According to r2SCAN+rVV10, Cu2ZnGeTe2S2 (100) (C2) has a semilocal ionisation energy of 4.58 eV and a semilocal electron affinity of 4.32 eV.
At the r2SCAN+rVV10 level, the (0001) surface of Ba5Nb3O12F (P63/m) (atoms: as cut) shows a semilocal ionisation energy of 5.42 eV and a semilocal electron affinity of 0.38 eV.
At the r2SCAN level, bismuth tungsten oxide (110) (Aea2) (atoms: as cut, against: InP) shows a semilocal ionisation energy of 5.86 eV and a semilocal electron affinity of 3.13 eV.
At the r2SCAN+rVV10 level, CdAlAsSe (010) (Pca21) (against: water) shows a semilocal ionisation energy of 5.44 eV and a semilocal electron affinity of 3.56 eV.
At the r2SCAN+rVV10 level, α-germanium(II) sulfide (100) shows a semilocal ionisation energy of 4.97 eV and a semilocal electron affinity of 3.68 eV. Experimentally, GeS (Pnma) has an electron affinity of 4.11 eV (photoemission ionisation energy minus band gap). Experimentally, GeS (orthorhombic (GeS-type, Pnma)) has an ionisation energy of 5.7 eV (photoemission).
According to r2SCAN+U+rVV10, the (0001) surface of CuMnCl3 (R-3) has a semilocal ionisation energy of 5.90 eV and a semilocal electron affinity of 3.12 eV.
At the r2SCAN level, the (010) surface of Sn2Ta2O7 (Cmc21) (atoms: as cut) shows a semilocal ionisation energy of 5.10 eV and a semilocal electron affinity of 2.94 eV.
At the r2SCAN+rVV10 level, CuInTeS (010) (Cc) shows a semilocal ionisation energy of 4.96 eV and a semilocal electron affinity of 4.35 eV.
According to r2SCAN+rVV10, ZnGaAsS (11-20) (R3m) (against: GaAs) has a semilocal ionisation energy of 5.30 eV and a semilocal electron affinity of 3.75 eV.
According to r2SCAN+rVV10, MgZnS2 (010) (Pna21) (against: water) has a semilocal ionisation energy of 6.59 eV and a semilocal electron affinity of 3.10 eV.
At the r2SCAN+rVV10 level, Hg2BeTe3 (101) (Cc) shows a semilocal ionisation energy of 5.13 eV and a semilocal electron affinity of 4.38 eV.
According to r2SCAN+rVV10, the (130) surface of Cu2CdGeTe3S (Cm) (against: water) has a semilocal ionisation energy of 4.70 eV and a semilocal electron affinity of 4.36 eV.